Calculated properties

Calculations on cubic Al₂Pd (111) (Fm3̄m) (10.3-Å-thick slab) with GGA-PBEsol yield a workfunction of 4.26 eV.
With GGA-PBE, we obtain for hexagonal MoZr₃N₄ (112̄0) (P6̄m2) (7.8-Å-thick slab) a workfunction of 3.65 eV.
With LDA, we obtain for trigonal Cu₂AgNi (101̄0) (P3̄m1) (9.2-Å-thick slab) a workfunction of 5.04 eV.
With GGA-PBEsol, we obtain for the (111) surface of L12 Fe3Pt (Pm-3m) (4.3 Å film) a workfunction of 4.86 eV.
With GGA-PBE, we obtain for monoclinic Cu₄AgCo₂ (100) (C2/m) (10.5-Å-thick slab) a workfunction of 4.54 eV.
With GGA-PBE, we obtain for hexagonal PdCo (112̄0) (P6̄m2) (5.3-Å-thick slab) a workfunction of 4.32 eV.
With GGA-PBEsol, we obtain for orthorhombic NbTaP₂ (010) (Imm2) (10.0-Å-thick slab) a workfunction of 4.73 eV.
Calculations on orthorhombic WTaN₂ (100) (Imm2) (8.8-Å-thick slab) with vdW-DF yield a workfunction of 4.27 eV.
With optB88-vdW, we obtain for orthorhombic MoNb (100) (Cmmm) (9.7-Å-thick slab) a workfunction of 4.05 eV.
With GGA-PBEsol, we obtain for tetragonal SrBa₄ (100) (I4/m) (16.2-Å-thick slab) a workfunction of 2.38 eV.
With LDA, we obtain for C40 TaSi₂ (0001) (8.8-Å-thick slab) a workfunction of 4.31 eV. Experiment gives TaSi2 (P6222) a work function of 4.71 eV (298 K).
Calculations on the (001) surface of V2NbTa2C5 (Immm) (15.3 Å film) with r²SCAN yield a workfunction of 4.10 eV.
Calculations on cubic Al₂RhOs (110) (Fm3̄m) (4.2-Å-thick slab) with r2SCAN+SOC yield a workfunction of 4.82 eV.
With GGA-PBEsol, we obtain for B2 RuHf (110) (Pm3̄m) (11.3-Å-thick slab) a workfunction of 4.44 eV.
With LDA, we obtain for the (0001) surface of alpha-Ti (P63/mmc) (4.6 Å film) a workfunction of 4.46 eV. Experiment gives it a work function of 4.6 eV ((0001) face).
Calculations on the (100) surface of NiZrP2 (P4/nmm) (5.4 Å film) with AM05 yield a workfunction of 4.08 eV.